cadmium telluride (CdTe), +0.5% biaxial strain in the (001) plane; GGA-PBE; V/N 36.4 Å³/atom; vs experiment: unstrained CdTe (F-43m): volume = 34.01 Å³/atom (diffraction)
rock-salt magnesium sulfide (Fm-3m, cubic), +1% biaxial strain in the (001) plane; MS2; V/N 17.7 Å³/atom; vs experiment: unstrained MgS (Fm-3m): volume = 17.61 Å³/atom (diffraction)
antifluorite Li2Se (Fm-3m); PET-OMat-S (machine-learned potential); V/N 18.0 Å³/atom; vs experiment: volume = 18.05 Å³/atom (diffraction)
ScP2 (P6/mmm, hexagonal); WC; V/N 16.3 Å³/atom
magnesium aluminate spinel (Fd-3m, cubic), -1% uniaxial strain along [001]; GGA-PBEsol; V/N 9.5 Å³/atom; vs experiment: unstrained MgAl2O4 (Fd-3m): volume = 9.42 Å³/atom (diffraction)
bcc chromium, at 6 GPa; GGA-PBEsol; V/N 10.9 Å³/atom; vs experiment: Cr (Im-3m) at ambient pressure: volume = 11.99 Å³/atom (diffraction)
H-phase Ti2AlC; r²SCAN; V/N 13.9 Å³/atom
BeCl2 (P3121); PET-OMAD-S (machine-learned potential); V/N 20.6 Å³/atom; vs experiment: BeCl2 (Ibam): volume = 22.58 Å³/atom (diffraction)
Cd2SSe (P-4m2, tetragonal); Stillinger-Weber (force field); V/N 26.2 Å³/atom
zinc-blende GaAs (F-43m); GGA-PBEsol; V/N 22.7 Å³/atom; vs experiment: volume = 22.59 Å³/atom (diffraction)
WNbC (R3m); SevenNet-l3i5 (machine-learned potential); V/N 13.6 Å³/atom
tetragonal palladium oxide, at 5 GPa; GGA-PBEsol; V/N 12.0 Å³/atom; vs experiment: PdO (P42/mmc) at ambient pressure: volume = 12.23 Å³/atom (diffraction)